First-principles data

With GGA-PBEsol, we obtain for HfHgF6 (space group R-3) (remark: doubtful) a crystallographic density Dx of 5.533 g/cm^3, a lattice constant a of 5.868 angstrom and a cell parameter along the c axis of 14.89 angstrom.
Calculations on SnCa2F8 (space group C2/m) with MS2 (remark: doubtful: it includes the strain energy of another functional's geometry) yield a heat of formation of -3.32 eV/atom.
Calculations on In2GaPBi2 (space group P3m1) with SCAN+rVV10 yield a density of electronic states g(E) within roughly 0.2 eV on either side of the Fermi level of 0.123 states/eV per atom.
With r2SCAN+rVV10, we obtain for WMnB4 (space group Immm) a density of electronic states g(E) within roughly 0.4 eV on either side of the Fermi level of 0.384 states/eV per atom, a spin polarization near EF of 25.42 % and a highest spin moment of any atom of 3.448 Bohr magnetons.
Calculations on Pd2GeO6 (space group C2/m) with r²SCAN (remark: doubtful: it includes the strain energy of another functional's geometry) yield a heat of formation of -0.89 eV/atom.
With HSE, we obtain for ZnScIrPt (space group F-43m) a calculated band gap of 0.00 eV.
Calculations on zincblende AlN (ε_biax = +3% in the (001) plane, all other strains zero) with GGA-PBEsol yield an elastic strain energy of 24.44 meV atom⁻¹ and a mean in-plane stress (negative in compression) of 11.89 GPa.
Calculations on NiFeMn2 (space group Pmm2) with r2SCAN-L yield a density of electronic states g(E) within roughly 0.4 eV on either side of the Fermi level of 1.330 states/eV per atom.
Calculations on Sn2Ca (space group P-3m1) with HSE yield a volume per atom of 30.6 Å3/atom.
Calculations on CuSr2LiO4 (space group P4/mmm) with HSEsol yield a calculated band gap of 1.93 eV.
Calculations on MnSi2 (space group Fm-3m) with GGA-PBEsol yield a heat of formation of -0.15 eV/atom.
Calculations on Ga3P2As (space group P3m1) with PET-OMAD-S (machine-learned potential) yield a heat of formation of -0.37 eV/atom.
With r²SCAN, we obtain for ZrKF5 (space group Immm) ((001) in-plane biaxial strain of -0.5%) a calculated band gap of 6.79 eV.
Calculations on Ir3CoLa4Ge4 (space group I-42m) with GGA-PBEsol yield a B0 of 75 GPa.
With LDA, we obtain for CuCrO2 (space group Cmcm) (+1.5% uniaxial strain along [100]) a total magnetic moment per atom of 0.00 μ_B/atom.
With LDA, we obtain for ZrBi2CaO6 (space group R3) (at a pressure of 4.5 GPa) a calculated band gap of 3.07 eV.
Calculations on gamma-Si3N4 (space group Fd-3m) with DD-r2SCANH yield a calculated minimum direct band gap of 5.464 eV. Experimentally, it has a band gap of 5.05 eV.
With r²SCAN, we obtain for SnMgN2 (space group I-42d) a calculated minimum direct band gap of 1.496 eV. When SnMgN2 (alloy, Fm-3m) is measured, the band gap is 2.3 eV.
Calculations on Zn3PbSe2Te2 (space group Amm2) with LDA yield a calculated band gap of 0.67 eV.
Calculations on GaCoOsHf (space group F-43m) (using the HfFeCoGa cell parameters) with HSE yield a softest optical mode frequency at q = 0 (negative if unstable) of 218.3 cm⁻¹.
Calculations on Ba2STe (space group R-3m) (on the lattice of Pb2STe) with HSE yield a calculated band gap of 1.63 eV.
With SevenNet-l3i5 (machine-learned potential), we obtain for In2TlCsI4 (space group P2/m) (under uniaxial strain of -0.5% in the [010] direction) a volume per atom of 47.9 Å3/atom.
With SevenNet-l3i5 (machine-learned potential), we obtain for HgTl2PbCl4 (space group C2/m) (-2% biaxial strain in the (100) plane) an elastic strain energy of 1.173 meV atom⁻¹ and a mean in-plane stress (negative in compression) of -0.285 GPa.
Calculations on AlP (space group P42/mnm) ((100) in-plane biaxial strain of +0.5%) with rSCAN yield a volume per atom of 21.5 Å3/atom.
With rev-vdW-DF2, we obtain for K2CsBr3 (space group P-3m1) a softest optical mode frequency at q = 0 (negative if unstable) of 48.59 cm⁻¹.
Calculations on AuKO2 (space group Cmcm) with GGA-PBEsol (remark: without LO-TO splitting) yield a highest-frequency Γ mode without LO–TO splitting of 605 cm⁻¹.
With HISS, we obtain for AlCuBe2Te4 (space group I-42m) (at a pressure of 1.5 GPa) a calculated minimum direct band gap of 2.698 eV.
Calculations on beta-V2O5 (ε_biax = +2.4% in the (001) plane, all other strains zero) with r2SCAN+D3(BJ) yield an elastic strain energy of 10.91 meV atom⁻¹ and a mean in-plane stress (negative in compression) of 5.925 GPa.
Calculations on KSbTe2 (space group R-3m) with PET-OMat-S (machine-learned potential) yield a volume per atom of 36.6 Å3/atom.
Calculations on Si4C3Ge (space group Pmm2) ((001) in-plane biaxial strain of +1%) with HSE yield a calculated band gap of 0.00 eV.
Calculations on BiTlAg2Cl6 (space group R3) ((0001) in-plane biaxial strain of +3%) with r2SCAN+SOC yield a volume per atom of 28.7 Å3/atom.
Calculations on CuAuSr2 (space group Fm-3m) with GGA-PBEsol yield a Debye temperature from elastic constants of 187.6 K.